Computed values

Compound	Space group	Case	Functional	Remark	Result	experiment
PdTl2F5	P4/mmm	neutral vacant fluorine site (1-fold site), periodic cell with 32 atoms	PBEsol	-	N(E) within ~0.4 eV of EF 0.185 states/eV per atom	-
CoPt3Ni2	C2/m	(100) surface, 6.5 Å film	LDA	-	N(E) within ~0.2 eV of EF 1.595 states/eV per atom; DOS spin polarization near EF -65.17 %; highest spin moment of any atom 1.954 Bohr magnetons	-
Li3SrTa4O12	Im-3	substitutional copper impurity at the lithium site, on 1 of 6 sublattice sites	r2SCAN	-	cell length a 7.656 Å; average nearest-neighbor distance at the 4-coordinate dopant site 2.135 Å; relative change in volume per atom 0.271 %	-
Mg2Sc3MnS8	R-3m	neutral copper interstitial, periodic cell with 28 atoms	HSE06	-	total spin moment per cell 9 Bohr magnetons; highest spin moment of any atom 4.294 Bohr magnetons	-
In2B2As3Sb(010) slab	Cm	3.7 Å thick film	r2SCAN	-	CBM depth below vacuum 3.9 eV	-
Cs2PbCl2Br2(100) slab	I4/mmm	14.0 Å thick film	PBEsol	-	E_surf 0.1 J/m2	-
In4AlN2As3(11-20) slab	R3m	7.8 Å thick film	PBEsol	-	CBM depth below vacuum 4.5 eV	-
titanium triselenide	P2_1/m	substitutional tellurium impurity at the selenium site (site 3 of 3), on 1 of 24 sublattice sites	rVV10	-	substitution energy 0.6 eV	-
Y3PdAl5	P31m	neutral yttrium-on-aluminum antisite defect (9-fold site), periodic cell with 27 atoms	r2SCAN	-	N(E) within ~0.4 eV of EF 0.418 states/eV per atom	-
SrCa2In2Ge(010) slab	Cmcm	11.7 Å thick film	PBEsol	-	computed band gap Eg 0.0 eV	-
Y6Sb5Se(010) slab	C2/m	12.8 Å thick film	r2SCAN	-	average nearest-neighbour interatomic distance 2.999 Å; separation of the film's two opposite outermost atomic planes 11.21 Å; minimum nearest-neighbour distance 2.844 Å	-
Ti7Co3	P63mc	-	HSE06	-	N(E) within ~0.4 eV of EF 0.827 states/eV per atom	-
tetragonal ZnV2O4	-	-	HSE12s	not the ground state	highest spin moment of any atom 1.690 Bohr magnetons	ordered moment = 0.65 μB (for V, 1.8 K, neutron powder diffraction)
B2NP(11-20) slab	R3m	4.4 Å thick film	r2SCAN	-	work function Φ 5.5 eV	-
LaGaSe2(010) slab	Pmc2_1	11.6 Å thick film	MS0	-	CBM depth below vacuum 2.7 eV	-
rhombohedral LaNiO3(11-20) slab	-	5.4 Å thick film	AM05	doubtful: it includes the strain energy of another functional's geometry	E_surf 1.2 J/m2	-
Zr2Ti2VN5(110) slab	I4mm	6.5 Å thick film	r2SCAN	-	average nearest-neighbour interatomic distance 2.077 Å; separation of the film's two opposite outermost atomic planes 4.643 Å; minimum nearest-neighbour distance 1.883 Å	-
Sn3Ge2Si(100) slab	I-4m2	H-terminated 8.6 Å slab	HSEsol	-	CBM depth below vacuum 3.4 eV	-
delafossite YCuO2	R-3m	substitutional tin impurity at the yttrium site, on 1 of 7 sublattice sites	PBEsol	-	total spin moment per cell 0.999 Bohr magnetons; highest spin moment of any atom 0.283 Bohr magnetons	-
Rh4InAl3	P4/mmm	-	r2SCAN	-	cell length a 4.265 Å; c 6.201 Å; crystal density 8.940 g/cm3; average nearest-neighbour interatomic distance 2.615 Å; average nearest-neighbor distance around In (CN = 8) 2.683 Å	-
Rb2Hg4ScAlTe8	P222	-	r2SCAN	-	heat of formation -0.7 eV/atom	-
Mn2FeMoO6	R3	-	HSE06	doubtful	highest spin moment of any atom 4.248 Bohr magnetons	ordered moment = 4 μB (for Mn, 10 K, powder neutron diffraction)
Sc6SnPbS	P3m1	-	LDA	doubtful: it includes the strain energy of another functional's geometry	alloy formation enthalpy from the P-3m1 parent compounds Sc6Sn2S and Sc6Pb2S 0.408 meV/atom	-
Mn2Hg5	-	slab model of the (100) surface, approximately 10 Å thick, with Cd on the outermost Hg sites	PBEsol	-	work function Φ 4.1 eV	-
Nb4InTe4Se4(001) slab	F-43m	11.0 Å thick film	r2SCAN	-	average nearest-neighbour interatomic distance 2.617 Å; separation of the film's two opposite outermost atomic planes 9.056 Å; minimum nearest-neighbour distance 2.462 Å	-
strontium orthovanadate	R-3m	-	HSE06	-	computed max. energy gap near EF 5.296 eV; computed electronic gap between occupied and empty levels 5.296 eV	optical gap = 3.75 eV (powder, diffuse reflectance edge)
BaSrCu2O3	P-1	-	MACE-MPA-0+D3(BJ) (machine-learned potential)	-	compression modulus 50 GPa	-
Ge3Bi2Te6	Cm	Sb substituting for Te (site 4 of 6), 1 in 18	MACE-MPA-0 (machine-learned potential)	doubtful: it includes the strain energy of another functional's geometry	substitution energy 0.6 eV	-
Pd3Te3Se	Cm	-	rVV10	-	mean atomic volume 24 Å³/atom	-
aluminium thiophosphate	C2/m	neutral vacant sulfur site (1-fold site), 48-atom host supercell, chemical potentials taken from the elemental phases	HSE06+D3(BJ)	doubtful: it includes the strain energy of another functional's geometry	defect formation enthalpy ΔHf 2.4 eV	-
ZrGeO4	I41/a	-	LDA	doubtful: it includes the strain energy of another functional's geometry	heat of formation -2.9 eV/atom	-
L12 FePd3	Pm-3m	-	HISS	doubtful: the cells may be in different spin or electronic states, so their differences needn't come from the stated change	N(E) within ~0.4 eV of EF 0.331 states/eV per atom; DOS spin polarization near EF -42.47 %; highest spin moment of any atom 3.919 Bohr magnetons	ordered moment = 2.73 μB (Cu3Au type, for Fe, 300 K, neutron diffraction and magnetization)